Calculated properties

formula, symmetry, case, theory, remark, result, measured
Ba3ZnGa, Cmcm, -, r2SCAN+rVV10, -, ΔH_f -0.26 eV per atom, -
(20-23) InHf3N2 surface, P63/mmc, -, r2SCAN, -, E_surf 1.78 J/m2, -
Cs2Te3, Cmc21, -, "AMSET without the carriers' screening of phonons (r2SCAN's bands fitted to HSE06's, with spin-orbit coupling)", -, "relative contribution of polar optical phonons to electron scattering in the pure crystal at 600 K 91 %; best-to-worst-axis S²σ ratio at 600 K from AMSET, at the electron concentration that maximizes the best-axis S²σ 76.6; AMSET power factor at 600 K and optimal electron doping along the most favourable axis 12.7 μW/(cm K²); AMSET n-type conductivity at 600 K for n = 10¹⁹ cm⁻³ 32 S/cm; μ_n from AMSET at 600 K and 10¹⁹ electrons/cm³ 20 cm² V⁻¹ s⁻¹", -
Ca2Nb2O7, C2/m, -, r2SCAN, -, bulk modulus B 92 GPa, -
La3In5O12, Ia-3d, -, r2SCAN0, without LO-TO splitting, maximum zone-center phonon frequency (no LO-TO splitting) 689 cm^-1, -
CsSO2F, Pnma, -, strained cells' stresses (r2SCAN), -, P-wave modulus M as provided to AMSET 24 GPa, -
Zr2TlN MAX phase, -, -, HSE06, -, net magnetization 0.00 μ_B/atom, -
Ca3MgTe4, R-3m, temperature: 500, r2SCAN, -, "r2SCAN Boltzmann-transport lattice thermal conductivity κ_l along the best-conducting direction at 500 K 2.13 W/(m·K); r2SCAN-BTE orientationally averaged lattice thermal conductivity at 500 K in the isotopically pure limit 1.90 W/(m·K); τ_4ph⁻¹/τ_tot⁻¹ for heat-carrying modes (r2SCAN-BTE, T = 500 K) 18.2 %; cutoff MFP giving half of the total lattice thermal conductivity at 500 K by the BTE with the r2SCAN meta-GGA 11.0 nm; r2SCAN-BTE κ_l ∥ a at 500 K 1.77 W/(m·K); lattice contribution to the thermal conductivity along b at 500 K (Boltzmann transport, r2SCAN meta-GGA) 1.77 W/(m·K)", -
ZnNi2O4, I41/amd, -, r2SCAN, the magnetic order is undecided, max. atomic moment 0.86 μB; net magnetization 0.34 T; magnitude of the spin polarisation of the Fermi-level density of states 100 %; FM stabilisation energy against the most favourable competing order 5 meV per magnetic atom, -
Na2ThF6, P321, "gap: HSE06, wavelength: 150, thickness: 500", r2SCAN with independent particles and HSE06's gap, -, spread of the absorption onset energy E_onset between polarisations 0.02 eV; linear absorption coefficient at a wavelength of 150 nm 0.00 per μm; maximum theoretical power conversion efficiency (PCE) of a solar absorber layer 500 nm thick 0.0 %; ε_∞ (IPA) 2.23; Abbe number 94.4, -
Zn3BeS4, R3m, -, ensemble Monte Carlo (on r2SCAN's valleys corrected by HSE06), -, electron drift velocity reduction from E_peak to 2E_peak 13 %; electron peak velocity v_peak 1.42 10⁷ cm/s; applied field needed to bring electrons to 90% of their highest drift velocity 53 kV/cm; electron drift mobility in the field direction from Monte Carlo simulation 430 cm² V⁻¹ s⁻¹; average electron energy at 100 kV/cm 0.221 eV; average electron velocity over the first 50 nm at 100 kV/cm 1.68 10⁷ cm/s, -
(0001) Bi10Se3 surface, R-3m, -, r2SCAN+D4, -, E_surf 0.22 J/m2, -
FeSi-type PtAl, -, -, r2SCAN, -, ΔH_f -1.11 eV per atom, "formation enthalpy = -199.9 kJ/mol, or -1.036 eV/atom (quoted from the de Boer and Pretorius compilations)"
LuMoO4, P2/c, -, "r2SCAN, with HSE06's ε∞", -, maximum phonon frequency ω_max at Γ (with NAC) 853 cm^-1, -
TaRhP, Pnma, -, PBEsol, -, net magnetization 0.00 μ_B/atom, -
CaB2C2, I4/mcm, -, r2SCAN, -, net magnetization 0.00 μ_B/atom, -